Calculated properties

Compound, Space group, Case, Theory, Calculated E_gap [eV], expt.
α-Zn2V2O7, C2/c, -1.5% uniaxial strain along [001], r2SCAN0, 5.26, -
MgZnO2, "I41/amd, No. 141", at 2.5 GPa, DFT (PBEsol), 1.99, "MgZnO2 (alloy, P63mc): band gap = 4.5 eV (film)"
Zr2CoGe, "P21/m, No. 11", -, HSE06 hybrid DFT, 0.00, -
LiCuAl2S4, I-4, on the lattice of LiCuAl2Se4, DD-RSH-CAM, 4.20, -
KTlCu4Nb2S8, "Pm, No. 6", -, HSE06 hybrid DFT, 2.48, -
FeSi2, "Fm-3m, No. 225", +1% biaxial strain in the (111) plane, HSEsol, 0.00, "unstrained FeSi2 (beta (orthorhombic), Cmce): band gap = 0.81 eV (single crystal, 4 K, optical transmission)"
BaSrMgMoO6, F-43m, -, LDA+U, 2.31, -
GeSb2Se2Te2, "R-3m, No. 166", "+2% biaxial strain in the (10-10) plane, other dimensions held", HSE06 hybrid DFT, 0.00, -
SrGeF6, "Fm-3m, No. 225", -1.2% biaxial strain in the (111) plane, HSE06 hybrid DFT, 8.70, -
CoSnO2, "P63/mmc, No. 194", on the lattice of CrSnO2, r2SCAN meta-GGA, 0.00, -
Ba4SiGeS4Se4, "Pm, No. 6", -, DD-RSH-CAM, 3.89, -
CaAuInGa, C2/m, -, WC, 0.00, -
InAl3AsSb3, "P3m1, No. 156", -, r2SCAN+SOC, 0.00, -
SrCuPF, "P4/nmm, No. 129", on the lattice of SrCuAsF, DFT (PBEsol), 0.00, -
In5AlN6, "Cmmm, No. 65", -, mTASK, 1.04, -
WCuAl, "Imma, No. 74", -, HSE06 hybrid DFT, 0.00, -
BeBiO3, "R3, No. 146", -, DD-r2SCANH, 2.56, -
monoclinic Cu2SiS3, -, +5.4% shear strain between [010] and [100], ωB97X, 7.46, unstrained Cu2SiS3 (Cc): band gap = 2.56 eV (powder)
TaTi3Mo4, "Pmm2, No. 25", on the lattice of TaW3Mo4, r2SCAN meta-GGA, 0.00, -
ScIn2GaN4, "C2/m, No. 12", -, HSE06 hybrid DFT, 1.94, -
LaRuIrB2, "I-4m2, No. 119", -, HSE06 hybrid DFT, 0.00, -
Sc3SbSe2Te4, "R3m, No. 160", -, vdW-DF-cx, 0.29, -
In6As5N, P31m, -, r2SCAN meta-GGA, 0.00, -
Zn4SSe3, "R3m, No. 160", -, GW (G₀W₀@r2SCAN), 2.67, -
Y3H3I2ClBr3, "Cm, No. 8", on the lattice of Ac3H3I2ClBr3, HISS+SOC, 4.58, -
Mg3ZnS2Te2, "Pmm2, No. 25", -, PBEsol+D3(BJ), 1.63, -
CsB3S5, P1, -, mBEEF, 2.99, -
Li2TlRhO4, "P2/m, No. 10", -, HSE06 hybrid DFT, 2.33, -
Zr4Ta4Se3S, "I4mm, No. 107", -, r2SCAN meta-GGA, 0.00, -
B2 FeSi, -, -1% biaxial strain in the (111) plane, HSE06 hybrid DFT, 0.00, "FeSi (cubic): band gap = 0.06 eV (approximate, at or below 100 K; gap disappears on warming)"
Pt2AuZn3, "P4/mmm, No. 123", at 1.5 GPa, r2SCAN+D3(BJ)-ATM, 0.00, -
SrY2O4, Cmcm, on the lattice of SrSc2O4, HSEsol+SOC, 4.47, unstrained SrY2O4 (Pnma): band gap = 6.1 eV (vacuum-ultraviolet reflectance)